Simulation summary

Within PBEsol, Li3MgIn4 (P-4m2) is found to have an electronic DOS in a window of about ±0.2 eV centered on the Fermi energy of 0.373 states/eV per atom.
Pt2Al3 (P63/mmc) (pressure: 6 GPa) was studied in LDA, where its electronic DOS in a window of about ±0.2 eV centered on the Fermi energy equals 0.392 states/eV per atom.
Within PET-OMat-S (machine-learned potential), Pb3ZnSe4 (P-43m) (remark: without LO-TO splitting) is found to have a maximum zone-center phonon frequency (no LO-TO splitting) of 153 cm^-1.
MnI2 (C2/m) was studied in r2SCAN+D3(BJ) (remark: doubtful), where its electron effective mass m* equals 1.28 m₀.
C6H4ClNO (P21) (+2% (100) biaxial strain) was studied in rVV10, where its volume per atom equals 11.7 Å3/atom.
In4Al2PSb5 (P3m1) was studied in PET-OMAD-S (machine-learned potential), where its min. optical phonon freq. at Γ (imag. as negative) equals 23.27 cm^-1.
In3GaP3Sb (Cm) was studied in r²SCAN, where its shortest P–X distance (X in the first shell) equals 2.387 Å and its largest P–ligand distance in the first coordination shell equals 2.645 Å.
V2Pt6B (Fm-3m) was studied in MACE-MPA-0 (machine-learned potential), where its formation energy per atom equals -0.26 eV/atom.
Within PBEsol, BaYFeNiO5 (P4mm) (remark: doubtful) is found to have a formation energy per atom of -2.24 eV/atom.
Within r2SCAN+SOC, Na3VTe4 (P-43m) (constrained to the Ag3VTe4 lattice) (remark: doubtful) is found to have a m_h* (harmonic average over directions) of 1.284 m₀.
Within HSE06, PrVOSe2 (C2/m) (-1.5% (001) biaxial strain) is found to have a highest spin moment of any atom of 1.914 μB.
Within HSEsol, Mn5Fe (Cm) (-1.6% biaxial strain in the (100) plane) is found to have an electronic DOS in a window of about ±0.2 eV centered on the Fermi energy of 0.804 states/eV per atom.
PbZnSe2 (P4/mmm) was studied in MS-B86bl, where its formation energy per atom equals -0.23 eV/atom.
Within HSE06, Pb2ZnSSe2 (Cmc21) is found to have a calculated minimum direct band gap of 2.097 eV.
W3MoO12 (Pmm2) (+1% biaxial strain in the (010) plane, other dimensions held) was studied in PBEsol, where its E_strained − E_unstrained equals 2.603 meV per atom and its average in-plane normal stress (+ tensile, − compressive) equals 3.356 GPa.
Within PET-OMAD-S (machine-learned potential), In3GaAs3Bi (P4/mmm) is found to have a G_VRH of 21.05 GPa, a polycrystalline Young's modulus (Hill) of 56.58 GPa, a single-crystal elastic constant C11 of 88.49 GPa, a single-crystal elastic constant C12 of 71.37 GPa, a single-crystal elastic constant C13 of 21.24 GPa and a single-crystal elastic constant C33 of 138.9 GPa.
Within SCAN, PtPdSi2 (P21/m) (-3% (100) biaxial strain) is found to have a calculated energy band gap of 0.00 eV.
Hf2BiAs (R-3m) was studied in AM05, where its electronic DOS in a window of about ±0.2 eV centered on the Fermi energy equals 0.413 states/eV per atom, its mean Fermi velocity ⟨v_F⟩ equals 4.121 10⁵ m/s, its G_VRH equals 47.58 GPa, its polycrystalline Young's modulus (Hill) equals 124.9 GPa, its single-crystal elastic constant C11 equals 164.8 GPa and its single-crystal elastic constant C12 equals 72.16 GPa.
When unstrained S (Fddd) is measured, the band gap is 2.5 eV. S (C2/c) (-1.5% (100) biaxial strain) was studied in HSE06+D3, where its calculated energy band gap equals 3.23 eV.
When UPTe (I4/mmm) is measured, the ordered moment is 1.44 μB (for U, 4.2 K, neutron powder diffraction). UPTe (P4/nmm) was studied in WC, where its electronic DOS in a window of about ±0.2 eV centered on the Fermi energy equals 2.425 states/eV per atom, its spin polarization near the Fermi level equals 78.90 % and its highest spin moment of any atom equals 1.550 μB.
Cu2ZnPbS4 (P-42m) was studied in r²SCAN, where its electronic DOS in a window of about ±0.2 eV centered on the Fermi energy equals 0.237 states/eV per atom.
PtAgF4 (C2/m) was studied in SevenNet-0 (machine-learned potential), where its formation energy per atom equals -1.15 eV/atom.
Pd7Cd (Fm-3m) was studied in HISS, where its calculated energy band gap equals 0.00 eV.
CuSnSb (F-43m) was studied in PBEsol, where its longitudinal wave speed c_L in a polycrystal equals 3.573 km s⁻¹, its polycrystalline shear wave velocity equals 1.451 km s⁻¹ and its Debye temperature derived from elastic moduli equals 173.2 K.
CdHg2ZnS4 (Ama2) was studied in Stillinger-Weber (force field), where its polycrystalline shear wave velocity equals 2.106 km s⁻¹ and its Debye temperature derived from elastic moduli equals 244.5 K.
Within r²SCAN, CaSbO3 (C2/m) is found to have a volume per atom of 13.5 Å3/atom.
Within LDA, Sr2UCu2S5 (C2/m) (uniaxial strain ε = +2% along [001]) is found to have a magnetic moment of 0.20 μB per atom.
P2S3 (Pnma) was studied in PBEsol+D3, where its calculated minimum direct band gap equals 0.731 eV.
Within PBEsol, B1 KH is found to have a ν_H of 0.199, a longitudinal wave speed c_L in a polycrystal of 4.433 km s⁻¹, a polycrystalline shear wave velocity of 2.716 km s⁻¹ and a Debye temperature derived from elastic moduli of 318.6 K.
Within HSE06, RbFeF6 (R-3) (constrained to the KFeF6 lattice) is found to have an electron effective mass m* of 3.90 m₀.
Within r2SCAN+rVV10, CaRuPb2O6 (R-3) is found to have a magnetic moment of 0.20 μB per atom.
Within SevenNet-l3i5 (machine-learned potential), BaSrTiS4 (I4mm) (remark: without LO-TO splitting) is found to have a maximum zone-center phonon frequency (no LO-TO splitting) of 310 cm^-1.